Within DFT (LDA), IrAgCu2 in P4/mmm (at 2.5 GPa) (remark: without LO-TO splitting) is found to have a top optical phonon of 263 cm⁻¹.
germanium oxide in I4_1/amd was studied in DFT (r2SCAN) (remark: without LO-TO splitting), where its top optical phonon equals 832 cm⁻¹. In the lab, GeO2 (rutile, P42/mnm) shows a highest zone-centre phonon of 870 cm⁻¹ (single crystal, nonpolarized backscattering Raman).
Within r2SCAN+D3(BJ)-ATM, S3Se2TeZr3 in Cm is found to have a calculated band gap of 0.23 eV.
Within r2SCAN+rVV10, Rh3Pd2PtO6 in C2/m (remark: doubtful: it includes the strain energy of another functional's geometry) is found to have an energy of mixing from RhPdO2 and RhPtO2 in the R-3m structure of 1.249 meV/atom.